scandium gallium nitride (Sc3GaN4) (R-3m) (biaxially strained by -3.6% in the (0001) plane) was studied in DFT (PBEsol), where its atomic volume equals 10 Å^3/atom.
In experiments on CdTe (F-43m), the hole mass is 0.72 mₑ (of the heavy hole). cadmium(II) telluride (CdTe) was studied in DFT-LDA, where its hole effective mass (harmonic mean over directions) equals 0.125 mₑ.
When unstrained LaAlO3 (R-3c) is measured, the band gap is 5.6 eV (single crystal, optical measurement). Within HSE06@PBE, cubic lanthanum aluminum oxide (biaxially strained by +1.5% in the (001) plane, cell otherwise fixed) is found to have a computed lowest direct bandgap of 5.195 eV.
hafnium zirconium oxide (HfZr3O8) (Amm2) (biaxially strained by -1% in the (010) plane) was studied in DFT (PBEsol), where its computed energy band gap equals 4.0 eV.
Within DFT-LDA, B4Ge (R-3m) is found to have a ΔEf of 0.3 eV per atom.
Within DFT (PBEsol), palladium nickel silicide (PdNi3Si4) (Pm) (+1% strain applied along the [001] axis) is found to have a D(E) averaged from about 0.2 eV below to about 0.2 eV above EF of 0.298 states/eV per atom, an energy difference ΔE with respect to the unstrained lattice of 0.656 meV/atom and a uniaxial normal stress (compression negative) of 1.262 GPa.
Within r2SCAN meta-GGA, NaLaScNbO6 (C2/m) (+1% strain applied along the [100] axis) (remark: doubtful) is found to have an electron effective mass m* of 0.89 mₑ.
HfGeSi2O8 (Pm) was studied in DFT (PBEsol) (remark: without LO-TO splitting), where its highest-frequency Γ mode without LO–TO splitting equals 880 1/cm.
CsRb (P4/mmm) (-3.6% biaxial strain in the (001) plane, other dimensions held) was studied in AM05, where its D(E) averaged from about 0.2 eV below to about 0.2 eV above EF equals 1.005 states/eV per atom and its Fermi velocity averaged over the Fermi surface equals 4.614 10⁵ m/s.
When MgS (Fm-3m) is measured, the volume is 17.61 Å³/atom (diffraction). MgS (F-43m) was studied in PBEsol+U, where its atomic volume equals 23 Å^3/atom.
the Pd-Ni-Sn compound PdNi2Sn (Fm-3m) was studied in SevenNet-l3i5 (machine-learned potential), where its C11 equals 126.5 GPa, its C12 equals 145.9 GPa and its C44 equals 55.71 GPa.
Measurements on Sn3N4 (γ, spinel, Fd-3m) find a band gap of 1.55 eV. tin(IV) nitride (Sn3N4) (P31c) was studied in r2SCAN meta-GGA, where its computed lowest direct bandgap equals 0.732 eV.